Computed values

- GeSi2O6 (C2), +3% biaxial (001) strain at constant perpendicular cell length: HSEsol computed smallest direct gap 6.505 eV
- NbWS3Te (P3m1), -1.5% equibiaxial strain in (0001): r2SCAN+rVV10 computed band gap 0.0 eV
- hafnium tantalum tin sulfide (HfTaSnS6) (P3m1), external pressure of 4 GPa: DFT-LDA volume 19 Å³/atom
- TiW3Al2C2 (P-3m1), P-3m1 order with 17% unlike pairs: MACE-MPA-0 (machine-learned potential) shear modulus (Hill average) 109.5 GPa, Young's modulus (Hill average) 280.4 GPa, highest zone-centre vibration of the computed cell 606.4 cm⁻¹, energy relative to the P3m1 order -0.353 meV/atom
- magnesium zinc indium oxide (MgZnIn4O8) (F-43m): SevenNet-0+D3(BJ) (machine-learned potential) lowest optical phonon at the zone centre (negative if imaginary) 68.97 cm⁻¹
- tin zinc selenide (SnZnSe2) (R3m): GLLB-SC computed band gap 1.3 eV
- Li8PbO6 (R-3), +6.75% shear strain between [1-100] and [0001]: HSE06@PBE computed smallest direct gap 4.102 eV
- K4Pd3AuPb4 intermetallic (C222): DFT (PBEsol) density 8.114 g/cm³, mean distance to the nearest neighbour 2.924 Å, lattice constant a 9.314 Å, lattice constant b 11.60 Å, lattice constant c 5.686 Å, mean distance from the K site to its 15 nearest neighbours 3.581 Å
- strontium scandium niobium oxide (Sr2ScNbO6) (P4/mmm): DFT (PBEsol) lattice constant a 4.024 Å, lattice constant c 8.094 Å, density 5.184 g/cm³, mean distance to the nearest neighbour 2.123 Å
- zinc tin oxide (ZnSn3O4) (P4mm), external pressure of 2 GPa: rev-vdW-DF2 hole mass (harmonic mean over directions) 0.991 m_e
- RhCo2Ni intermetallic (Pmm2), uniaxial [010] strain of +1.2%: DFT (PBE) lattice constant a 2.588 Å, lattice constant b 4.184 Å, lattice constant c 4.412 Å, density 9.715 g/cm³, mean distance to the nearest neighbour 2.522 Å, shortest distance from Co to its first shell of neighbours 2.496 Å
- SrCuOSe (Cmcm), on the lattice of SrCuOS: r2SCAN+rVV10 computed band gap 0.0 eV
- vanadium tantalum niobium carbide (VTaNbC3) (P3m1): DFT (PBEsol) density of states within about 0.4 eV of the Fermi level 0.430 states/eV per atom
- scandium indium nitride (Sc2InN3) (P-3m1), external pressure of 1.5 GPa: DFT (PBEsol) mean electron effective mass 0.51 m_e
- awaruite (Ni3Fe): optB86b-vdW density of states within about 0.2 eV of the Fermi level 0.790 states/eV per atom, spin polarisation near the Fermi level -60.95 %, shear modulus (Hill average) 100.4 GPa, Young's modulus (Hill average) 259.6 GPa, elastic constant C11 294.9 GPa, elastic constant C12 165.7 GPa; vs experiment: C11 = 250.8 GPa (rectangular parallelepiped resonance), C12 = 148 GPa (298 K)
- ordered Si0.5Ge0.5 (P3m1), +2.4% equibiaxial strain in (0001): DFT (PBEsol) lattice constant a 4.024 Å, lattice constant c 9.536 Å, density 3.753 g/cm³, mean distance to the nearest neighbour 2.411 Å, shortest distance from Si to its first shell of neighbours 2.403 Å, longest distance from Si to its first shell of neighbours 2.446 Å
- barium silicide (BaSi) (Cmcm): PET-OMat-S (machine-learned potential) (remark: without LO-TO splitting) highest zone-center phonon frequency 334 cm-1
- ordered Sn0.4Si0.6 (Cm), +2% biaxial (001) strain at constant perpendicular cell length: DFT (PBEsol) lowest optical phonon at the zone centre (negative if imaginary) 61.40 cm⁻¹
- Ru2AsTe (Pmm2): DFT (r2SCAN) volume 18 Å³/atom
- magnesium tin oxide (MgSnO3) (R3c), external pressure of 5 GPa: PBE+D3(BJ) volume 11 Å³/atom
- potassium sodium iron arsenide (KNaFe4As4) (Cmmm), ferromagnetic: DFT-LDA net magnetic moment 0.3 μB/atom
- Ruddlesden–Popper Li2SrNb2O7 (Cmcm), uniaxial [010] strain of -1.5%: DFT (PBEsol) mean electron effective mass 0.45 m_e
- thorium technetium silicide (ThTc2Si2) (I4/mmm), +1.6% equibiaxial strain in (001): optB86b-vdW (remark: doubtful) energy relative to the unstrained cell 2.489 meV/atom
- Mo2Ga3 intermetallic (P4/m): DFT (PBEsol) computed band gap 0.0 eV
- Ga3PAs2 (P3m1): DFT-LDA mean electron effective mass 0.05 m_e
- Bi3SbPO4Cl (Cm), +1.2% equibiaxial strain in (001): DFT (PBE) longest distance from Bi to its first shell of neighbours 2.370 Å, strain normal to the (001) plane -0.756 %
- alpha-Bi2O3 (P21/c), +3% biaxial strain in the (010) plane: DFT (r2SCAN) hole mass (harmonic mean over directions) 1.223 m_e, energy relative to the unstrained cell 11.14 meV/atom, mean in-plane stress, positive in tension 3.603 GPa
- PdAu2In3 intermetallic (R3m), +1% equibiaxial strain in (0001): DFT (PBE) lattice constant a 4.652 Å, lattice constant c 22.31 Å, density 10.06 g/cm³, mean distance to the nearest neighbour 2.765 Å, shortest distance from In to its first shell of neighbours 2.720 Å, longest distance from In to its first shell of neighbours 3.499 Å
- Sr2Pt2Cd intermetallic (Immm), +2.25% shear deformation between [100] and [010]: DFT (PBE) density of states within about 0.2 eV of the Fermi level 0.441 states/eV per atom
- NaEuZn2 intermetallic (P4/mmm): DFT (PBE) lattice constant a 3.675 Å, lattice constant c 7.393 Å, density 5.083 g/cm³, mean distance to the nearest neighbour 3.186 Å, shortest distance from Zn to its first shell of neighbours 3.183 Å, longest distance from Zn to its first shell of neighbours 3.196 Å
- ruthenium gold cadmium germanide (Ru2Au2CdGe) (P-6m2): DFT (PBE) density 13.16 g/cm³, mean distance to the nearest neighbour 2.662 Å, lattice constant a 4.540 Å, lattice constant c 5.522 Å, mean distance from the Ru site to its 11 nearest neighbours 2.833 Å
- MgZnO2 (R-3m), +2% biaxial strain in the (0001) plane, other dimensions held: GLLB-SC (remark: doubtful) hole mass (harmonic mean over directions) 1.179 m_e